DFT results

## BiSb3SeTe5 in #160, -3% uniaxial strain parallel to [1-100]
RPBE+D3 results
remark: doubtful: the gap is so narrow that the bands may be crossed or inverted
calculated band gap: 0.06 eV

## Ga3NPAs in P3m1
LDA results
density of states within about 0.2 eV of the Fermi level: 0.092 states/eV per atom

## TaW2MoN4 in #156, under biaxial strain of +2.4% in the (0001) plane, other dimensions fixed
PBEsol results
density of states within about 0.2 eV of the Fermi level: 0.739 states/eV per atom
energy relative to the unstrained cell: 20.76 meV/atom
mean in-plane stress, positive in tension: 11.41 GPa

## barium difluoride in #189
PBEsol results
density: 5.613 g/cm³
mean distance to the nearest neighbour: 2.639 Å
lattice constant a: 6.753 Å
lattice constant c: 3.940 Å
mean distance from the F site to its first shell of neighbours: 2.864 Å
experimental value: BaF2 (Fm-3m): density = 4.88 g/cm³ (single crystal)

## TiHfCN in #166, uniaxially strained by +2% along [11-20], zero transverse strain
PET-OMAD-S (machine-learned potential) results
energy relative to the unstrained cell: 5.889 meV/atom
uniaxial stress, positive in tension: 8.649 GPa

## Y2Sc4InN7 in #160, under biaxial strain of +1% in the (11-20) plane
PBE results
volume: 12.8 Å³ per atom

## BaCdF4 in R-3m
SevenNet-0 (machine-learned potential) results
elastic constant C11: 77.54 GPa
elastic constant C12: 73.16 GPa
elastic constant C13: 56.96 GPa
elastic constant C33: 105.8 GPa
elastic constant C44: 29.54 GPa

## t-elemental selenium, -2% uniaxial strain parallel to [0001]
MACE-MPA-0+D3(BJ) (machine-learned potential) results
remark: doubtful: it relaxed to a cell whose proportions differ from the given one's by over 8%
volume: 28.7 Å³ per atom
experimental value: unstrained Se (P3121): volume = 27.26 Å³/atom (diffraction)

## SrHg in Pm-3m
LDA (VWN) results
density of states within about 0.2 eV of the Fermi level: 0.613 states/eV per atom
mean Fermi velocity: 6.365 10⁵ m/s

## ZrTi3O8 in #8
r²SCAN+D3(BJ)-ATM results
calculated smallest direct gap: 3.436 eV

## Al2CO in P-4m2
SevenNet-l3i5+D3(BJ) (machine-learned potential) results
volume: 11.3 Å³ per atom

## Heusler LiPd2Ge
r2SCAN results
density of states within about 0.2 eV of the Fermi level: 0.420 states/eV per atom
mean Fermi velocity: 7.692 10⁵ m/s